| formula | space group | system | method | remark | result | measured |
|---|---|---|---|---|---|---|
| Al4In2N3Sb3 | P3m1 | - | rVV10+SOC | - | density of states within about 0.4 eV of the Fermi level 0.293 states/eV per atom | - |
| SSeTeZn3 | Imm2 | - | PET-OMat-S (machine-learned potential) | - | bulk modulus 54 GPa | - |
| PtNiGe2 | Pmn21 | -1% biaxial strain in the (001) plane | PBEsol | - | calculated band gap 0.00 eV | - |
| rock-salt indium nitride | Fm-3m | - | CHGNet 0.3.0 (machine-learned potential) | - | volume 13.2 Å³ per atom | InN (P63mc): volume = 15.39 Å³/atom (diffraction) |
| Cl3PSc2 | P4/mmm | uniaxial strain ε = -1.5% along [110] | revPBE | - | density of states within about 0.2 eV of the Fermi level 0.342 states/eV per atom; energy relative to the unstrained cell 1.683 meV/atom; uniaxial stress, positive in tension -1.454 GPa | - |
| barium zirconate (BaZrO3) | Cmmm | lattice fixed to that of PbZrO3 | PBEsol | - | shear modulus (Hill average) 100.5 GPa; Young's modulus (Hill average) 252.0 GPa; Poisson's ratio (Hill average) 0.254; longitudinal speed of sound in a polycrystal 6.925 km/s; transverse speed of sound in a polycrystal 3.978 km/s | unstrained BaZrO3 (Pm-3m): shear modulus = 103 GPa, Young's modulus = 243 GPa, Poisson's ratio = 0.237 (polycrystal, 96% dense, 298 K) |
| ordered Sc0.5In0.5N | R-3m | - | r2SCAN+rVV10 | - | calculated smallest direct gap 3.018 eV | - |
| scandium arsenide (ScAs) | F-43m | - | MS2 | without LO-TO splitting | highest zone-center phonon 262 cm⁻¹ | - |
| HfZr3CN3 | R3m | +1.5% uniaxial strain along [1-100] | PET-OMat-S (machine-learned potential) | - | volume 12.4 Å³ per atom | - |
| HfPtS2Se2 | P2/m | - | LDA | doubtful: it includes the strain energy of another functional's geometry | formation energy -0.97 eV per atom | - |
| Cu2ZnSnS4 | I-4 | +1.6% biaxial strain in the (001) plane | MACE-MPA-0 (machine-learned potential) | - | energy relative to the unstrained cell 1.986 meV/atom; mean in-plane stress, positive in tension 0.969 GPa | - |
| defect chalcopyrite zinc indium telluride | - | under biaxial strain of -1.6% in the (001) plane | PET-MAD-S 1.6 (machine-learned potential) | - | volume 33.6 Å³ per atom | - |
| TaCo3 | Pm-3m | on the lattice of TaRu3 | MACE-MPA-0 (machine-learned potential) | without LO-TO splitting | highest zone-center phonon 125 cm⁻¹ | - |
| O3TiY | R-3c | - | MACE-MPA-0 (machine-learned potential) | without LO-TO splitting | highest zone-center phonon 549 cm⁻¹ | O3TiY (Pnma): highest zone-centre phonon = 650 cm⁻¹ (single crystal, 80 K, polarized Raman scattering) |
| CaSe2 | I4/mmm | [001] axis strained by +3%, remaining dimensions unchanged | PET-MAD-S 1.6+D3(BJ) (machine-learned potential) | without LO-TO splitting | highest zone-center phonon 246 cm⁻¹ | - |
| Ir3Pd | Pm-3m | - | PET-OMat-S (machine-learned potential) | - | shear modulus (Hill average) 125.9 GPa; Young's modulus (Hill average) 329.3 GPa; elastic constant C11 410.7 GPa; elastic constant C12 224.2 GPa; elastic constant C44 153.8 GPa; Poisson's ratio (Hill average) 0.308 | - |